trigonal ordered Ga₀.₅Al₀.₅N in P3m1; HSE06; enthalpy of formation: -1.0 eV atom⁻¹
K2HgGeTe4 in I-42m; an independent-particle absorption spectrum (r2SCAN, shifted to HSE06's gap); calculated optical absorption edge minus bandgap: 0.44 eV; double refraction for 589 nm light: 0.885; refractive index n (λ = 589 nm): 3.27
Mg2In3CrS8 in R-3m; r2SCAN; phonon MFP at 50% of cumulative κL at 300 K from the Boltzmann transport equation with r2SCAN: 172.9 nm; relative weight of four-phonon processes in the scattering of heat-conducting phonons at 300 K (r2SCAN Boltzmann transport): 5.8 %; relative increase in r²SCAN κ_lat at T = 300 K on removing phonon-isotope scattering: 0.37 %
rhombohedral W₆NdTe₈ in R3̄; r2SCAN+rVV10, from the Fermi surface; ⟨ħω_p⟩: 1.36 eV
scheelite-type MoCaO₄ in I4₁/a, start: r²SCAN; G₀W₀@r2SCAN; minimum direct gap from r²SCAN-based G₀W₀: 5.71 eV; offset of the smallest direct gap above the band gap in G0W0 starting from r2SCAN: 0.00 eV [experimental value: band gap = 3.79 eV (tetragonal scheelite, powder, UV-vis diffuse reflectance)]
orthorhombic CuLaBaTe₃ (1 3 0) surface in Cmcm; r2SCAN; surface formation energy: 0.3 J m-2
orthorhombic Li₃BS₃ in Pnma; HSE06+D3 (remark: with a line 98% as strong at 73 cm⁻¹); HSE06 Raman shift of the most intense line: 463 cm⁻¹
RbC3O3 in C2/m; a fit to the RPA's screening (on r2SCAN's bands); screening wavenumber: 1.29 Å⁻¹
tetragonal TlBe₂Zr₂ in P4/mbm, spin-orbit: if heavy; Ziman's formula (on r2SCAN's electron-phonon coupling, with PBEsol's spin-orbit correction); (1/ρ)(dρ/dT) of the phonon-limited resistivity at 300 K in r2SCAN with any SOC correction: 0.405 % per K
orthorhombic Au₂BaSiSe₄ in I222; HSE06; HSE06 conduction-band complexity factor: 1; minimum eigenvalue of the electron effective mass tensor at the HSE06 level: 0.22 m₀; me* (HSE06, heaviest direction): 0.40 m₀; min[E_CB2(k) − E_CB1(k)] for k near the CBM (HSE06): 1.06 eV; assured HSE06 conduction-band complexity factor: 1; assured HSE06 electron DOS effective mass: 0.28 m₀
orthorhombic Ni₃As₂O₈ in Cmce; Boltzmann equation in r2SCAN+U (remark: without scattering by spins); ratio of the largest to the smallest principal lattice thermal conductivity at 300 K in r2SCAN with a Hubbard U correction: 1.28; lattice thermal conductivity κl along the lowest-conductivity direction, calculated with r²SCAN+U at 300 K: 13.02 W/m-K; κl,avg (300 K, phonon BTE, r2SCAN+U): 14.84 W/m-K
orthorhombic GeSCl₂ in Pnna; HSE06; calculated Eg^dir: 4.51 eV
TiTa2Nb2 in R-3m; r2SCAN; mean imaginary relative permittivity ε″ due to interband transitions in the 800–2500 nm range: 49.0; ⟨σ_abs⟩/V over the 700–1350 nm band for a small sphere in H₂O: 3.5 μm² per μm³; ⟨σ_abs⟩/V over the 400–700 nm band for a small sphere in H₂O: 16.6 μm² per μm³
orthorhombic NbGd₃O₇ in Cmcm; HSE06; calculated band gap: 4.3 eV
hexagonal InYO₃ in P6₃cm; r2SCAN; high-frequency dielectric constant ε∞: 4.05; min ω_opt(Γ): 76 cm⁻¹; highest Γ-point phonon frequency including LO–TO splitting: 650 cm⁻¹; mean polar phonon frequency: 282 cm⁻¹
Sr2MgGe2O7 in P-421m; r2SCAN; calculated Kane energy EP of the lowest direct interband transition: 3.95 eV